With phonons alone in PBEsol, at 300 K, we obtain for Al2 Ca1 Ge2 (space group P3̄m1) a 300 K mean free path of conduction electrons of 13.7 nm.
Calculations on As3 Ga1 In2 (space group I4̄m2) (gap: G0W0, wavelength: 193, period: 100, width: 30, height: 150) with r2SCAN+rVV10 with the gap of G0W0@r2SCAN, with independent particles yield a real part of the film's complex refractive index at 193 nm of 1.51 and a k_film(193 nm) of 2.65.
With r2SCAN+rVV10, we obtain for PtIrTe3 (space group R-3m) a bulk modulus K of 66 GPa.
With r²SCAN, we obtain for K1 Si1 (space group I4₁/acd) an elastic shear modulus of 12 GPa and a Young's modulus of 29 GPa.
With PBEsol, we obtain for Hg5 Pb1 (102) (space group Pmmn) a workfunction of 4.27 eV.
With r²SCAN, we obtain for Co2 Sc3 Si3 (010) (space group Cmcm) a workfunction of 3.31 eV.
With r²SCAN, we obtain for N3 V1 Zn2 (space group Cmc2₁) (remark: without LO-TO splitting) a highest optical phonon frequency at Γ of 835 cm^-1.
With r²SCAN, we obtain for ErMgAg (space group P-62m) a bulk modulus K of 65 GPa.
Calculations on Au1 Hf1 (space group Pm3̄m) with PBEsol yield a cell volume per atom of 18.9 Å³/atom.
With r2SCAN+U, we obtain for zinc-blende CoO a bulk modulus K of 144 GPa. When CoO (rock salt, Fm-3m) is measured, the bulk modulus is 185.6 GPa (single crystal, 300 K, adiabatic, Hill average, resonance).
Calculations on Sc3Mg8 (space group R-3m) with r2SCAN+rVV10 yield a theoretical density of 2.21 g/cm^3, an energy above the convex hull of competing phases of 12 meV atom⁻¹, an energy of cohesion of 2.49 eV atom⁻¹ and a density of states at the Fermi level of 0.56 per eV per atom.
Calculations on the (101) surface of inverse spinel Zn2SnO4 (space group Imma) with r2SCAN+rVV10 yield a VBM depth below vacuum of 5.14 eV. Experimentally, Zn2SnO4 (Fd-3m) has an ionisation energy of 7.94 eV.
Calculations on Cu6 Mo1 O8 (space group R3̄) with r2SCAN+U yield a magnetic moment per atom of 0.00 μB per atom.
Calculations on LuGa3 (space group Pm-3m) with the Boltzmann equation for a metal (r2SCAN, scaled by Ziman's formula, with PBEsol's spin-orbit correction) yield a phonon-limited electrical resistivity at 77 K from the Ziman formula of 2.38 μΩ·cm.
With Boltzmann equation in r2SCAN, with P's mass set to 75, we obtain for SrSn2P2 (space group R-3m) (temperature: 300, mass of: P, mass: 75.0) (remark: without scattering by electrons) an orientation-averaged phonon thermal conductivity at room temperature from the Boltzmann transport equation using r²SCAN and a modified mass for one element of 4.38 W/(m K), a maximum directional κ_L at room temperature from the r2SCAN phonon Boltzmann transport equation with one element's mass modified of 5.23 W/(m K), a r2SCAN BTE phonon thermal conductivity κ_ph in the direction of poorest heat conduction at room temperature, with one element assigned a different mass of 2.68 W/(m K), a r2SCAN-BTE phonon thermal conductivity anisotropy factor (highest/lowest direction) at room temperature after changing the atomic mass of one element of 1.95, a r2SCAN BTE isotope-pure κ_ph at room temperature, averaged over directions, with one element assigned a different mass of 4.45 W/(m K) and a κ_L along a at room temperature (BTE, r2SCAN, one element's mass modified) of 5.23 W/(m K).
With r²SCAN, we obtain for Cu2 In2 S5 Zn1 (space group C222₁) (temperature: 300) a c-axis lattice thermal conductivity at room temperature from the Boltzmann transport equation with r2SCAN of 7.42 W/(m K) and a r2SCAN gain in phonon thermal conductivity at room temperature with all elements monoisotopic of 0.6 %.
With r2SCAN, harmonic, we obtain for Ga3 Ta5 (space group I4/mcm) a lowest zone-center optical phonon frequency from r2SCAN (imaginary modes shown as negative) of 80 cm^-1, a highest Γ-point phonon frequency without LO-TO splitting (r2SCAN) of 281 cm^-1, a lowest r2SCAN phonon frequency at zone-boundary points q = G/2 (negative if imaginary) of 63 cm^-1, a frequency of the most unstable phonon mode from r2SCAN (negative, or 0 if all modes are stable) of 0 cm^-1, a maximum phonon wavenumber at the r2SCAN level of 284 cm^-1 and a mean phonon wavenumber at the r²SCAN level of 163 cm^-1.
With r2SCAN+U, from the elastic constants, we obtain for Ca2 Mn3 O8 (space group C2/m) a polycrystalline longitudinal sound velocity of 7.47 km s⁻¹, a polycrystalline shear wave velocity v_s of 3.96 km s⁻¹ and an elastic Debye temperature of 579 K.
With r²SCAN, we obtain for Ge2 O7 Sm2 (132) (space group C2/m) a surface energy of 1.08 J/m2.
With r2SCAN, from the optical spectrum, we obtain for P3 Pd2 Sr3 (space group P6̄2m) a free-carrier plasma frequency ω_p of 3.29 eV.
Calculations on Ga4 Sb2 Se1 Sn1 (211) (space group I4̄) with r²SCAN yield a surface energy of 0.55 J/m2.
Calculations on Ca2Hf7O16 (space group R-3) with a fit to the RPA's screening (on r2SCAN's bands) yield a screening parameter of 1.46 Å⁻¹.
Calculations on C1 Ni1 Y1 (space group P4₂/mmc) with r²SCAN yield a magnetic moment per atom of 0.00 μB per atom.
Calculations on Cu₂C₆N₅H₄Br (space group Cc) with r2SCAN+rVV10 yield a cell volume per atom of 11.2 Å³/atom. Experiment gives it a volume of 11.77 Å³/atom (293 K, diffraction).